Calculated properties

B2Co2La in I4/mmm, No. 139, at 12 GPa by DFT-HSE06 -> theoretical band gap 0.00 eV [expt.: B2Co2La (I4/mmm) at ambient pressure: band gap = 0 eV (metallic, no gap)]